Computed values

compound  symmetry  case  theory  remark  result  expt.
PtCu2In  I-4m2  -  r2SCAN  -  resistivity from phonons at 300 K (in the basal plane) 8.624 μΩ cm; resistivity from phonons at 300 K (along c) 5.210 μΩ cm; electron-phonon coupling constant λ 0.280; electrons' mean free path at 300 K 14.77 nm  -
Co4SiGe  Imma  -  PBEsol  -  energy of formation -0.22 eV/atom  -
V3Cu  Cmmm  on the lattice of V3Pd  MS2  -  density of states within about 0.2 eV of the Fermi level 1.100 states/eV per atom; mean Fermi velocity 2.654 10⁵ m/s  -
In4GaAs3Sb2  R3m  at 1.5 GPa  r2SCAN  -  lattice constant a 4.349 Å; lattice constant c 53.50 Å; density 5.668 g/cm³; mean distance to the nearest neighbour 2.630 Å; shortest distance from As to its first shell of neighbours 2.595 Å; longest distance from As to its first shell of neighbours 2.649 Å  -
ZrRuSi2  R-3m  on the lattice of ZrCoSi2  PBEsol  -  lowest optical phonon at the zone centre (negative if imaginary) 195.1 cm⁻¹  -
Al6BAs7  R3m  -  PET-MAD-S 1.6 (machine-learned potential)  -  lowest optical phonon at the zone centre (negative if imaginary) 41.28 cm⁻¹  -
In3Pt2  C2/m  -  LDA  -  density of states within about 0.4 eV of the Fermi level 0.249 states/eV per atom  -
Sn2Bi2Te4S  Cm  -  SevenNet-l3i5 (machine-learned potential)  doubtful: the cell and its end members may not have kept one structure  energy of mixing from Sn2Bi2Te5 and Sn2Bi2S5 in the Cm structure 23.71 meV/atom  -
TiAgZn2  Fm-3m  -  PBEsol+SOC  -  density of states within about 0.2 eV of the Fermi level 0.622 states/eV per atom; mean Fermi velocity 3.325 10⁵ m/s  -
NaAgCdSiTe4  I-4  -  HISS  -  lowest optical phonon at the zone centre (negative if imaginary) 26.00 cm⁻¹  -
Co3RuPd4Si4  I-42m  -  r2SCAN  -  density of states within about 0.4 eV of the Fermi level 0.560 states/eV per atom; spin polarisation near the Fermi level -57.63 %; largest spin moment on one atom 1.340 μB  -
SiS2 (silicon disulfide)  I4/mcm  -  r2SCAN+SOC  -  volume 18.2 Å³/atom  SiS2 (I-42d): volume = 21.34 Å³/atom (diffraction)
TaAl2  P6/mmm  on the lattice of ZrAl2  LDA+SOC  -  density of states within about 0.2 eV of the Fermi level 0.950 states/eV per atom  -
Nb2Ni3RhAl6  I4mm  at 20 GPa  SG4  -  volume 12.3 Å³/atom  -
InGaSb2  P4/nmm  -  HISS  -  volume 26.0 Å³/atom  -
BaPb2I6  R-3m  -  r2SCAN+rVV10  -  lowest optical phonon at the zone centre (negative if imaginary) 13.40 cm⁻¹  -
Ta4Nb4NiPd3  I4mm  at 6 GPa  PET-OMAD-S (machine-learned potential)  -  volume 15.8 Å³/atom  -
L10 NbIr  -  -0.8% biaxial strain in the (110) plane  HSE06  -  lowest optical phonon at the zone centre (negative if imaginary) 151.2 cm⁻¹  -
A15 Nb3Si  -  -0.5% uniaxial strain along [110]  LDA  -  volume 15.9 Å³/atom  unstrained Nb3Si (Pm-3m): volume = 18.79 Å³/atom (diffraction)
Mg2SiO4  Fd-3m  -1.2% biaxial strain in the (001) plane  PBE0-1/3  -  calculated band gap 8.79 eV  unstrained Mg2SiO4 (forsterite, olivine, Pnma): band gap = 8.8 eV (approximate)
K3NaS4O10  Pm  -  r2SCAN  doubtful  mean electron mass 3.10 m_e  -
ZnB2SiO6  R-3  -  r2SCAN  -  energy of formation -2.46 eV/atom  -
rock-salt hafnium mononitride  Fm-3m  -0.8% uniaxial strain along [111]  optB88-vdW  -  density of states within about 0.2 eV of the Fermi level 0.305 states/eV per atom; mean Fermi velocity 10.66 10⁵ m/s; energy relative to the unstrained cell 0.708 meV/atom; uniaxial stress, positive in tension -2.485 GPa  -
La2Ru2GeSi  P4mm  at 8 GPa  PBEsol  without LO-TO splitting  top optical phonon 375 cm-1  -